- Ti7O13 in P-1: r2SCAN meta-GGA (remark: the magnetic order is undecided) magnetic moment 0.05 μB/atom
- Mg3HgO4 in Pmn21: r2SCAN meta-GGA (remark: the crystal is unstable) O2 release energy -0.43 eV per molecule
- AlGeSe3 in P-31m: r2SCAN+rVV10 V/N 23.5 Å³/atom
- AgC2N3 (silver dicyanamide) in P3_121: r2SCAN+rVV10 density 3.60 g/cm³, formation energy ΔEcp relative to the most competing phases 411 meV/atom, E_coh 5.11 eV atom⁻¹
- ordered CdSnSb1.5As0.5 in C2, H in an interstitial position: the study of a defect in HSE06 (with r2SCAN+rVV10's lattice and size correction) formation energy of interstitial H⁺ at the valence band maximum (HSE06, relative to H2 gas) 1.09 eV
- B20 ruthenium monosilicide: r2SCAN meta-GGA calculated lowest direct bandgap 0.40 eV; vs expt.: band gap 0.26 eV (electrical transport)
- AlBi15O24 in P1: r2SCANh magnetic moment 0.00 μB/atom
- alpha-zinc pyrovanadate in C2/c: r2SCAN meta-GGA compression modulus 62 GPa; vs expt.: bulk modulus 58 GPa (powder, synchrotron XRD under pressure)
- Zr3LiN4 in I4/mmm: r2SCAN meta-GGA V/N 11.6 Å³/atom
- Sc2O3 (scandium oxide) in R-3c: r2SCAN meta-GGA density 3.92 g/cm³, E_coh 7.14 eV atom⁻¹; vs expt.: Sc2O3 (Ia-3): cohesive energy 7.07 eV per atom (heats of formation); Sc2O3 (cubic, Ia-3): density 3.86 g/cm³ (293 K)
- MoHfN2 in Pmmn, elements: metals: r2SCAN meta-GGA minimum site-exchange energy of two unlike atoms 0.56 eV
- Ga10Ge2O19 in Pm: HSE06 hybrid DFT calculated VBM–CBM gap 3.78 eV
- cubic lanthanum oxide, Ru-on-La substitution: the study of a defect in HSE06 (with r2SCAN's lattice and size correction) HSE06 donor charge transition level below the conduction band minimum 2.92 eV, HSE06 defect acceptor level above the VBM 3.45 eV, deepest defect transition level measured from the nearer of the VBM and CBM (HSE06) 2.02 eV
- Mo2MgO4 in Fd-3m, gap: HSE06, wavelength: 589, thickness: 500: r2SCAN+U with independent particles and HSE06's gap, at 589 nm refractive index at 589 nm (for photon energies below the direct gap) 2.30, optical birefringence at λ = 589 nm (provided ħω is below the direct bandgap) 0.012
- PaAs in Fm-3m: r2SCAN meta-GGA ΔEf -1.21 eV atom⁻¹
- Pm2SCl2 in R-3m: rev-vdW-DF2 energy barrier for interlayer sliding 1.34 meV/Å^2, energy barrier for interlayer sliding at the more resistant gap if two exist 1.34 meV/Å^2
- CaB5O7F3 in Cmc2_1: the study of doping limits (r2SCAN, against HSE06's band edges) n-type Fermi-level pinning position below the conduction band edge 2.39 eV, lowest Fermi level attainable by p-type doping, referenced to the VBM 1.78 eV, lower of the two doping limits, each measured into the gap from its band edge 1.78 eV
- VIn8Bi8Sr7Ba8O48 in P1: DFT (PBEsol) (remark: the magnetic order is undecided) largest local moment 0.11 μ_B, volume magnetization μ0M 0.01 T, spin polarization ratio at the Fermi energy (absolute value) 11 %
- BeTe (beryllium telluride) in F-43m, As-on-Te substitution: the study of a defect (r2SCAN, against HSE06's band edges) defect formation energy E_f (EF at midgap, most favorable chemical potentials) -0.05 eV
- LaAsP4 in P2_1/m: r2SCAN+rVV10 magnetic moment 0.00 μB/atom
- Zr4C3N in R-3m: r2SCAN meta-GGA modulus of elasticity in shear 181 GPa, elastic modulus (E) 432 GPa
- PdY2As2 in P6_3mc: r2SCAN meta-GGA modulus of elasticity in shear 44 GPa, elastic modulus (E) 114 GPa
- Ag2TaNbO6 in P4/mmm, temperature: 300: self-consistent phonons (a learned potential corrected by r2SCAN, on DFT's structure as the potential relaxed it when warm) SCPH lowest static phonon frequency of the superlattice at 300 K with an interatomic potential corrected to the r2SCAN level -46 cm-1, static frequency of the softest cell-doubling mode at 300 K (SCPH, r2SCAN-corrected potential) -46 cm-1, static frequency of the lowest Γ-point optical phonon at 300 K from SCPH with an r2SCAN-corrected potential 41 cm-1, static frequency of the lowest zone-center optical phonon, if polar, at 300 K (SCPH, r2SCAN-corrected potential) 41 cm-1, lattice anharmonicity σ for thermal plus zero-point displacements at 300 K by SCPH with an r2SCAN-corrected machine-learning force field 0.47, equilibrium volume at 300 K (SCPH, r2SCAN-corrected MLIP) 12.40 Å³/atom
- Sn2Al10O19 in Cmc2_1: HSE06 hybrid DFT ΔEf -2.77 eV atom⁻¹